Crystal, Symmetry, System, Method, Remark, Result, observed
rhombohedral LaCoS₃, R3m, at p = 4.5 GPa, BLYP, doubtful, electronic density of states near the Fermi level (within about 0.4 eV) 0.670 states/eV per atom, -
VSi5C6, P-4m2, +0.75% uniaxial strain along [001], GGA-PBEsol, -, mean transverse normal strain -0.212 %, -
trigonal ordered MgS₀.₂₅Se₀.₅Te₀.₂₅, P3m1, -, PET-OMAD-S (machine-learned potential), -, G_VRH 11.35 GPa; VRH Young's modulus 31.40 GPa; C11 64.54 GPa; C12 40.26 GPa; C13 32.22 GPa; C33 65.73 GPa, -
CuAu-I Ga₀.₅Al₀.₅As, -, "biaxially strained by +2% in the (001) plane, cell otherwise fixed", LDA, -, lowest Γ-point phonon frequency excluding acoustic modes (imaginary reported as negative) 86.35 cm-1, -
monoclinic PdAu₄Cu₃Sn₄, C2/m, at p = 3 GPa, GGA-PBEsol, -, volume per atom 17.7 Å³ per atom, -
orthorhombic Cd₃SeTe₂, Imm2, -0.75% (010) biaxial strain, r²SCAN, -, directionally averaged hole effective mass (harmonic mean) 0.216 m0; strain energy 0.975 meV/atom; mean in-plane stress σ∥ (positive = tensile) -0.519 GPa, -
Ba2TiSnO6, Fm-3m, -, GGA-PBEsol, -, theoretical band gap 2.99 eV, -
fluorite-type cobalt disilicide, -, -3% (001) biaxial strain, PET-OMat-S (machine-learned potential), -, strain energy 17.35 meV/atom; mean in-plane stress σ∥ (positive = tensile) -5.614 GPa, -
orthorhombic CuPF₄, Cmmm, at p = 12 GPa, RPBE, -, electronic density of states near the Fermi level (within about 0.2 eV) 0.506 states/eV per atom; largest local magnetic moment (spin contribution) 0.185 μB, -
trigonal PtZnGa₂, P-3m1, -, r²SCAN, -, volume per atom 17.4 Å³ per atom, -
NiAs-type barium oxide, -, +1% (0001) biaxial strain, GGA-PBE, doubtful, low-frequency dielectric constant 34.2, unstrained BaO (Fm-3m): static permittivity 34 (dielectric measurement up to radio frequencies)
orthorhombic InGaAlP₃, Imm2, "biaxially strained by +3% in the (001) plane, cell otherwise fixed", GGA-PBE, -, electron band mass 0.09 m0, -
CuAl2, I4/mmm, -, PET-MAD-S 1.6 (machine-learned potential), -, volume per atom 14.1 Å³ per atom, CuAl2 (I4/mcm): volume 14.96 Å³/atom (diffraction)
rhombohedral ordered In₀.₅Ga₀.₅Se, R3m, "biaxially strained by +3% in the (0001) plane, cell otherwise fixed", PBE+D3(BJ), -, strain energy 12.93 meV/atom; mean in-plane stress σ∥ (positive = tensile) 2.485 GPa, -
monoclinic ordered Si₀.₅Ge₂.₅N₄, Cc, -0.8% (001) biaxial strain, PET-OMat-S (machine-learned potential), -, strain energy 1.802 meV/atom; mean in-plane stress σ∥ (positive = tensile) -2.902 GPa, -
hexagonal K₁₀N₃Cl, P-6m2, -, PW91, -, volume per atom 35.8 Å³ per atom, -